- 2H-barium nickelate: evGW0@r²SCAN theoretical largest spacing between adjacent energy levels near the Fermi level 3.578 eV, theoretical E_LUMO − E_HOMO 3.578 eV
- monoclinic magnesium ferrite (MgFe₂O₄) (No. 10), Ti_Fe, 1-in-8 replacement: r²SCANh theoretical largest spacing between adjacent energy levels near the Fermi level 1.406 eV, theoretical E_LUMO − E_HOMO 1.008 eV, net μ_spin per cell 4 μB, largest atomic spin magnetic moment 3.843 μB
- monoclinic calcium pyrotantalate (Ca₂Ta₂O₇) (No. 12), vanadium replacing Ta, 1-in-6 replacement: r²SCAN+rVV10 theoretical largest spacing between adjacent energy levels near the Fermi level 3.772 eV, theoretical E_LUMO − E_HOMO 3.772 eV
- orthorhombic ordered ZnS₀.₆₂₅Se₀.₃₇₅ (No. 25), Al_Zn (site 4 of 5), 1-in-16 replacement: PBEsol theoretical largest spacing between adjacent energy levels near the Fermi level 1.279 eV, theoretical E_LUMO − E_HOMO 0.000 eV
- cubic ordered Zr₀.₇₅Ti₀.₂₅O₂ (No. 215), N_O (4-fold site), x_N = 3.12%: HSE06 theoretical largest spacing between adjacent energy levels near the Fermi level 3.325 eV, theoretical E_LUMO − E_HOMO 0.723 eV, net μ_spin per cell 1 μB, largest atomic spin magnetic moment 0.492 μB
- cubic La₃Au₃Sb₄ (No. 220): HSEsol theoretical largest spacing between adjacent energy levels near the Fermi level 1.020 eV, theoretical E_LUMO − E_HOMO 1.020 eV; vs experimental value: band gap 0.15 eV (polycrystal, optical reflectivity)
- ZnGa2SnO6 (P-3m1): HSE06 theoretical largest spacing between adjacent energy levels near the Fermi level 1.162 eV, theoretical E_LUMO − E_HOMO 1.162 eV
- monoclinic RbAuI₄O₁₂ (No. 5): HISS theoretical largest spacing between adjacent energy levels near the Fermi level 4.361 eV, theoretical E_LUMO − E_HOMO 4.361 eV; vs experimental value: band gap 2.5 eV
- tetragonal zircon BiVO4 (I41/amd): PBEsol theoretical largest spacing between adjacent energy levels near the Fermi level 2.499 eV, theoretical E_LUMO − E_HOMO 2.499 eV
- orthorhombic silicon disulfide, Rh_Si, x_Rh = 25%: HSE06 (remark: doubtful) theoretical largest spacing between adjacent energy levels near the Fermi level 1.224 eV
- monoclinic InGa₄As₄Sb (No. 8), Va_As× (site 4 of 4), 30-atom simulation cell: HSE06 theoretical largest spacing between adjacent energy levels near the Fermi level 0.456 eV, theoretical E_LUMO − E_HOMO 0.000 eV
- zinc silicate phase II: GW (G0W0 from r²SCAN) theoretical largest spacing between adjacent energy levels near the Fermi level 5.309 eV, theoretical E_LUMO − E_HOMO 5.309 eV; vs experimental value: Zn2SiO4 (willemite, R-3): band gap 5.4 eV
- V₂CdBr₆, neutral vanadium-on-Br antisite (next to 3 V) in a sheet, 27-atom simulation cell: r²SCAN (remark: not the ground state; doubtful) theoretical largest spacing between adjacent energy levels near the Fermi level 0.652 eV, theoretical E_LUMO − E_HOMO 0.652 eV
- monoclinic Y₂ScAlO₆ (No. 14), La_Y, 1-in-8 replacement: HISS theoretical largest spacing between adjacent energy levels near the Fermi level 7.250 eV, theoretical E_LUMO − E_HOMO 7.250 eV
- triclinic AsNbO₄ (No. 2), Ni_As, 1-in-6 replacement: HSE06 (remark: doubtful: this method may have relaxed the cell to another structure than the given one) theoretical largest spacing between adjacent energy levels near the Fermi level 1.652 eV, theoretical E_LUMO − E_HOMO 1.239 eV
- monoclinic MgCd₂Zn₅O₈ (No. 6), Va_Zn× (site 2 of 5), 32-atom simulation cell: HSE06 theoretical largest spacing between adjacent energy levels near the Fermi level 1.370 eV, theoretical E_LUMO − E_HOMO 0.236 eV, net μ_spin per cell 2 μB, largest atomic spin magnetic moment 0.460 μB
- In4AlP4Sb (Cm), neutral Al interstitial, 30-atom cell: HSE06 theoretical largest spacing between adjacent energy levels near the Fermi level 0.346 eV, theoretical E_LUMO − E_HOMO 0.000 eV
- SrCa2TeO6 (R-3), F substituting for O, 1 in 18: HSE06 theoretical largest spacing between adjacent energy levels near the Fermi level 2.269 eV, theoretical E_LUMO − E_HOMO 1.675 eV, net μ_spin per cell 1 μB, largest atomic spin magnetic moment 0.148 μB
- monoclinic wolframite scandium niobate, vanadium replacing Sc, 1-in-4 replacement: HSE06 theoretical largest spacing between adjacent energy levels near the Fermi level 3.103 eV, theoretical E_LUMO − E_HOMO 3.103 eV, net μ_spin per cell 2 μB, largest atomic spin magnetic moment 1.668 μB; vs experimental value: undoped ScNbO4 (monoclinic wolframite-type, P2/c): band gap 4.8 eV (powder, UV-vis diffuse reflectance)
- roquesite (copper indium sulfide), Fe_In, 1-in-8 replacement: HSE06 theoretical largest spacing between adjacent energy levels near the Fermi level 1.243 eV, theoretical E_LUMO − E_HOMO 1.243 eV, net μ_spin per cell 5 μB, largest atomic spin magnetic moment 3.872 μB; vs experimental value: undoped CuInS2 (I-42d): band gap 1.5 eV (optical absorption and thermoreflectance)
- monoclinic Ca₂LaNbO₆ (No. 7), Ta_Nb, 1-in-4 replacement: HSE06 theoretical largest spacing between adjacent energy levels near the Fermi level 5.247 eV, theoretical E_LUMO − E_HOMO 5.247 eV
- Mg2Cd5S5Se2 (Cm): PBEsol (remark: doubtful: it relaxed to a cell whose proportions differ from the given one's by over 8%) theoretical largest spacing between adjacent energy levels near the Fermi level 1.184 eV, theoretical E_LUMO − E_HOMO 1.184 eV
- orthorhombic strontium stannate (No. 62), Na_Sr, 1-in-8 replacement: HSE06 theoretical largest spacing between adjacent energy levels near the Fermi level 3.555 eV, theoretical E_LUMO − E_HOMO 0.000 eV; vs experimental value: undoped SrSnO3 (Pnma): band gap 4.16 eV
- cubic platinum(IV) sulfide (PtS₂) (No. 227), Va_S×, 24-atom simulation cell: HSE06 theoretical largest spacing between adjacent energy levels near the Fermi level 0.952 eV, theoretical E_LUMO − E_HOMO 0.952 eV; vs experimental value: undoped PtS2 (P-3m1): band gap 0.7 eV (powder, quoted from Hulliger)